First-principles data

BiSb3Nb4O16 (space group P1) | GGA-PBEsol (remark: doubtful: the cell isn't fully relaxed) | softest optical mode frequency at q = 0 (negative if unstable): 33.32 cm-1 | average ε<sub>∞</sub>: 6.265 | directionally averaged long-wavelength refractive index: 2.503
ordered Cs<sub>2</sub>MgSn<sub>0.5</sub>Si<sub>0.5</sub> (space group Amm2, no. 38) | r²SCAN | harmonic average of the effective mass of holes over crystal directions: 0.946 m_0
ordered Ba<sub>0.5</sub>Ca<sub>0.5</sub>F<sub>2</sub> (space group Cmc2<sub>1</sub>, no. 36) | vdW-DF-C09 | CBM effective mass: 0.61 m_0
GaAl<sub>2</sub>N<sub>3</sub> (space group P3m1, no. 156), P = 1.5 GPa | mBEEF | calculated smallest direct gap: 3.671 eV [experimental value: GaAl2N3 (alloy, P63mc): band gap = 4.87 eV (film, optical transmittance and reflectance)]
GeSi5 (space group Imm2) | r²SCAN | volume: 20.5 Å³ per atom
cubic Hf3N4 (space group I-43d), +3% uniaxial strain along [110] | GGA-PBEsol (remark: without LO-TO splitting) | highest phonon wavenumber at q = 0 (without LO–TO splitting): 675 cm-1
Ta<sub>4</sub>V<sub>4</sub>Al<sub>3</sub>Sn (space group P2/m, no. 10) | GGA-PBEsol | E<sub>f</sub>: -0.13 eV/atom
TiPt2S2Se4 (space group P3m1) | r2SCAN-L (remark: doubtful: it includes the strain energy of another functional's geometry) | E<sub>f</sub>: -0.71 eV/atom
Y<sub>2</sub>PdAg (space group P4/mmm, no. 123) | rev-vdW-DF2 | E<sub>f</sub>: -0.63 eV/atom
NaCl-type strontium oxide | GW (G₀W₀@LDA) | calculated energy gap: 5.36 eV [experimental value: band gap = 6.0 eV (NaCl type, approximate)]
Sn<sub>5</sub>GeSi<sub>3</sub>C<sub>3</sub> (space group Cm, no. 8), (010)-plane biaxial strain: +1% | CHGNet 0.3.0 (machine-learned potential) (remark: without LO-TO splitting) | highest phonon wavenumber at q = 0 (without LO–TO splitting): 543 cm-1
PdSnSb (space group F-43m, no. 216) | GGA-PBEsol | softest optical mode frequency at q = 0 (negative if unstable): 115.8 cm-1
Sc<sub>3</sub>Pd<sub>2</sub>Cu (space group P4/mmm, no. 123) | rev-vdW-DF2 | calculated energy gap: 0.00 eV
Sr2MgLi (space group P4mm) | HSE06 | calculated energy gap: 0.00 eV
NbWMo (space group P3m1, no. 156) | GGA-PBEsol | (ρλ)_ab: 7.430 10⁻¹⁶ Ω m² | out-of-plane (c-axis) ρλ product: 7.205 10⁻¹⁶ Ω m²
CoNi<sub>2</sub>Mn (space group R-3m, no. 166) | r²SCAN | magnetization M: 1.72 μ_B/atom
BaCaSn3O8 (space group Cm) | GGA-PBEsol | transverse elastic wave velocity in the polycrystal: 2.666 km/s | Θ<sub>D</sub> (elastic): 361.3 K
Heusler TaNi<sub>2</sub>Al, (001)-plane biaxial strain: +0.5% | GGA-PBEsol | softest optical mode frequency at q = 0 (negative if unstable): 124.7 cm-1
Ba2IrZnN (space group P4/mmm), -1% uniaxial strain along [110] | HSE06 | electronic DOS in a window of about ±0.2 eV centered on the Fermi energy: 0.421 states/eV per atom | E<sub>strain</sub>: 0.218 meV/atom | uniaxial stress σ (positive in tension): -0.375 GPa
FeCo<sub>2</sub>AlC (space group P4/mmm, no. 123), +2% equibiaxial strain in (100), other strain components zero | HSE06 | electronic DOS in a window of about ±0.2 eV centered on the Fermi energy: 0.079 states/eV per atom | spin polarisation in the vicinity of the Fermi level: 54.04 % | maximum atom-resolved spin moment: 2.657 μB
Cs<sub>2</sub>NaInBr<sub>4</sub> (space group P2/m, no. 10) | LDA | calculated smallest direct gap: 2.880 eV
CaMgAgAuGa (space group C222<sub>1</sub>, no. 20) | r²SCAN | E<sub>f</sub>: -0.44 eV/atom
ordered Pb<sub>2</sub>CdSe<sub>2.5</sub>Te<sub>0.5</sub> (space group P-3m1, no. 164) | PET-MAD-S 1.6 (machine-learned potential) | E<sub>f</sub>: -0.63 eV/atom
K2HfH6 (space group P-62m) | LDA | average ε<sub>∞</sub>: 3.872 | directionally averaged long-wavelength refractive index: 1.968 | Δn (n<sub>e</sub> − n<sub>o</sub>): 0.177
Tl<sub>2</sub>Na<sub>2</sub>TiTe<sub>4</sub> (space group C222, no. 21) | PET-MAD-S 1.6 (machine-learned potential) (remark: without LO-TO splitting) | highest phonon wavenumber at q = 0 (without LO–TO splitting): 281 cm-1
MgZrCuAg (space group F-43m, no. 216) | r²SCAN (remark: without LO-TO splitting) | highest phonon wavenumber at q = 0 (without LO–TO splitting): 253 cm-1
Ga2Al2AsSb3 (space group R3m) | GGA-PBEsol (remark: without LO-TO splitting) | highest phonon wavenumber at q = 0 (without LO–TO splitting): 351 cm-1
PoTeSe<sub>4</sub> (space group C2, no. 5) | rVV10 | E<sub>f</sub>: -0.03 eV/atom
YFeB<sub>2</sub>O<sub>6</sub> (space group R-3, no. 148) | HISS (remark: not the ground state) | maximum atom-resolved spin moment: 4.304 μB
ordered YIn<sub>0.5</sub>Ga<sub>0.5</sub>N<sub>2</sub> (space group Amm2, no. 38) | GGA-PBEsol | transverse elastic wave velocity in the polycrystal: 2.464 km/s | Θ<sub>D</sub> (elastic): 331.8 K
MgCaTe<sub>2</sub> (space group P4/mmm, no. 123) | PET-OMAD-S (machine-learned potential) | softest optical mode frequency at q = 0 (negative if unstable): 43.36 cm-1
BaSr<sub>2</sub>Bi<sub>2</sub> (space group P-3m1, no. 164), same cell size and shape as BaSr<sub>2</sub>Sb<sub>2</sub> | GGA-PBEsol | calculated energy gap: 0.31 eV